{"compound": "SrCu2SiSe2Te2", "space_group": "C2", "method": "PBEsol", "volume [Å³ per atom]": 24.8}
{"compound": "LiO2Cl", "space_group": "Cmcm", "system": "1 GPa", "method": "BEEF-vdW", "volume [Å³ per atom]": 14.8, "experimental value": "LiO2Cl (P42/ncm) at ambient pressure: volume 14.35 Å³/atom (293 K, diffraction)"}